Computed values

formula, symmetry, system, functional, result, experiment
anatase-type zirconium(IV) oxide, "I41/amd, #141", -, PET-MAD-S 1.6 (machine-learned potential), second-order elastic constant C11 312.8 GPa; second-order elastic constant C12 114.1 GPa; second-order elastic constant C13 136.3 GPa; second-order elastic constant C33 212.5 GPa; second-order elastic constant C44 0.25 GPa, -
lithium manganese(II) phosphate, "I-4, #82", -, PET-OMat-S (machine-learned potential), cell volume per atom 13.0 A^3/atom, LiMnPO4 (Pnma): volume 10.81 Å³/atom (diffraction)
NbTiSi4, "F222, #22", +1.5% uniaxial strain parallel to [001], SevenNet-l3i5 (machine-learned potential), E_strain 3.084 meV per atom; uniaxial normal stress (compression negative) 4.501 GPa, -
divanadium hydride, "I41/amd, #141", "biaxial ε_∥ = -2%, (100) plane", PBE, cell volume per atom 9.4 A^3/atom, -